{"compound": "FHMn2", "space_group": "P-4m2", "method": "MACE-MPA-0 (machine-learned potential)", "remark": "doubtful: it relaxed to a cell whose proportions differ from the given one's by over 8%", "lowest optical phonon at the zone centre (negative if imaginary) [cm⁻¹]": 23.02}
{"compound": "S6SeZn7", "space_group": "Imm2", "system": "under biaxial strain of -1.5% in the (001) plane", "method": "LDA", "mean electron mass [m_e]": 0.16}
{"compound": "O6Sc2SrTi", "space_group": "R32", "method": "r2SCAN", "mean electron mass [m_e]": 1.21}
{"compound": "CoAuSi2As2", "space_group": "R3m", "method": "MACE-MPA-0 (machine-learned potential)", "volume [Å³/atom]": 17.0}
{"compound": "MgO (magnesium monoxide)", "space_group": "P4_2/mnm", "method": "PET-OMAD-S (machine-learned potential)", "remark": "without LO-TO splitting", "top optical phonon [cm-1]": 591, "observed": "MgO (rocksalt, Fm-3m): highest zone-centre phonon 396.5 cm⁻¹ (single crystal, 295 K, infrared reflectance)"}
{"compound": "ordered Ge0.75Si0.25O2", "space_group": "P2", "system": "under biaxial strain of +1% in the (001) plane", "method": "PBE0@PBE", "calculated smallest direct gap [eV]": 5.102}
{"compound": "TiS2 (titanium disulphide)", "system": "sheet, in the HfS2 lattice", "method": "HSE06", "calculated band gap [eV]": 1.44}
{"compound": "CaHCl", "space_group": "P4/nmm", "system": "on the lattice of SrHCl", "method": "HSE06@PBE", "calculated band gap [eV]": 5.14}
{"compound": "AlBi2O6Ti", "space_group": "I4/m", "method": "LDA", "remark": "doubtful", "density of states within about 0.2 eV of the Fermi level [states/eV per atom]": 0.333}
{"compound": "MoN2Ti", "space_group": "P3m1", "method": "PET-MAD-S 1.6 (machine-learned potential)", "remark": "without LO-TO splitting", "top optical phonon [cm-1]": 702}
{"compound": "Pb4SSeTe2", "space_group": "P4/mmm", "method": "HSE06", "calculated smallest direct gap [eV]": 0.445}
{"compound": "NbRu", "space_group": "P4/mmm", "system": "uniaxial strain ε = -1.2% along [110]", "method": "PBE", "density of states within about 0.2 eV of the Fermi level [states/eV per atom]": 1.190, "mean Fermi velocity [10⁵ m/s]": 4.541, "uniaxial stress, positive in tension [GPa]": -1.901}
{"compound": "AlInO3", "space_group": "R-3c", "method": "PBE", "energy of formation [eV/atom]": -2.16}
{"compound": "Hf3N6Nb2Si", "space_group": "P-3m1", "system": "uniaxial strain ε = +0.5% along [11-20]", "method": "PBEsol", "lattice constant c [Å]": 15.51, "density [g/cm³]": 10.93, "mean distance to the nearest neighbour [Å]": 2.136, "shortest distance from Si to its first shell of neighbours [Å]": 2.026, "longest distance from Si to its first shell of neighbours [Å]": 2.039, "mean transverse strain [%]": -0.147}
{"compound": "La2IrIn8", "space_group": "P4/mmm", "method": "r2SCAN", "lattice constant a [Å]": 4.732, "lattice constant c [Å]": 12.43, "density [g/cm³]": 8.286, "mean distance to the nearest neighbour [Å]": 3.080, "observed": "a = 4.706, c = 12.312 Å (293 K, diffraction)"}
{"compound": "AgBaGeLiSe4", "space_group": "I-4", "system": "uniaxial strain ε = +3% along [001]", "method": "r2SCAN", "energy relative to the unstrained cell [meV/atom]": 2.056, "uniaxial stress, positive in tension [GPa]": 0.799}
{"compound": "LaNaOS", "space_group": "P4/nmm", "method": "revPBE", "remark": "doubtful", "hole mass (harmonic mean over directions) [m_e]": 0.827}
{"compound": "BiIn2LaO6", "space_group": "P-3m1", "method": "MACE-MPA-0+D3(BJ) (machine-learned potential)", "energy of formation [eV/atom]": -2.16}
{"compound": "CLi4O6Si", "space_group": "C2", "method": "HSE03", "calculated band gap [eV]": 5.26}
{"compound": "ε-iron monosilicide", "system": "uniaxial strain ε = -2% along [001]", "method": "PBE", "energy relative to the unstrained cell [meV/atom]": 4.657, "uniaxial stress, positive in tension [GPa]": -6.840}
{"compound": "C2MoV", "space_group": "Pmma", "system": "under biaxial strain of +1.5% in the (010) plane", "method": "PBE", "volume [Å³/atom]": 10.2}
{"compound": "Cr2Hf2N5Nb", "space_group": "R3m", "method": "MACE-MPA-0 (machine-learned potential)", "shear modulus (Hill average) [GPa]": 109.8, "Young's modulus (Hill average) [GPa]": 286.2, "elastic constant C11 [GPa]": 397.9, "elastic constant C12 [GPa]": 183.0, "elastic constant C13 [GPa]": 174.6, "elastic constant C33 [GPa]": 330.1}
{"compound": "Ge2S3Se", "system": "sheet", "method": "r²SCAN+rVV10", "remark": "doubtful: it includes the strain energy of another functional's geometry", "energy of formation [eV/atom]": -0.24}
{"compound": "TaWMo2", "space_group": "P2/m", "system": "-2% biaxial strain in the (001) plane", "method": "PET-OMAD-S (machine-learned potential)", "energy relative to the unstrained cell [meV/atom]": 13.48, "mean in-plane stress, positive in tension [GPa]": -6.908}
{"compound": "AlF3", "space_group": "Pm-3m", "system": "-1.5% uniaxial strain along [001]", "method": "GW (G0W0 from LDA)", "calculated smallest direct gap [eV]": 13.46, "observed": "unstrained AlF3 (R-3c): band gap 11.0 eV (approximate value)"}
{"compound": "Sn (elemental tin)", "space_group": "I4/mmm", "method": "PBEsol", "density [g/cm³]": 5.328, "mean distance to the nearest neighbour [Å]": 2.824, "lattice constant a [Å]": 7.996, "lattice constant c [Å]": 4.630, "mean distance from the Sn site to its 4 nearest neighbours [Å]": 2.839, "observed": "Sn (A5, I41/amd): density 7.3 g/cm³ (298 K)"}
{"compound": "Rb4CuMnF8", "space_group": "I4/mcm", "method": "r2SCAN", "largest spin moment on one atom [μB]": 4.620}
{"compound": "SnMoTe4", "space_group": "P2/m", "method": "r²SCAN+rVV10", "density of states within about 0.2 eV of the Fermi level [states/eV per atom]": 0.597}
{"compound": "CuAu-type In0.5Ga0.5P", "method": "PBE", "lowest optical phonon at the zone centre (negative if imaginary) [cm⁻¹]": 80.70}
{"compound": "wurtzite AlN", "space_group": "P63mc", "system": "-2.4% biaxial strain in the (10-10) plane", "method": "PBE", "lattice constant c [Å]": 4.904, "density [g/cm³]": 3.297, "mean distance to the nearest neighbour [Å]": 1.883, "shortest distance from N to its first shell of neighbours [Å]": 1.883, "longest distance from N to its first shell of neighbours [Å]": 1.894, "strain normal to the (10-10) plane [%]": 1.526, "observed": "unstrained AlN (P63mc): density 3.255 g/cm³ (ceramic, 98-99.8% purity); unstrained AlN (cph, P63mc): a = 3.11, c = 4.965 Å"}
{"compound": "ordered PbS0.5Se0.5", "space_group": "P4/nmm", "system": "applied [100]–[001] shear of +2.25%", "method": "rVV10", "energy relative to the unstrained cell [meV/atom]": 0.818, "shear stress [GPa]": 0.399}
{"compound": "ordered Ge0.5Si0.5O2", "space_group": "Imm2", "system": "at 2.5 GPa", "method": "r2SCAN", "remark": "doubtful", "hole mass (harmonic mean over directions) [m_e]": 1.964}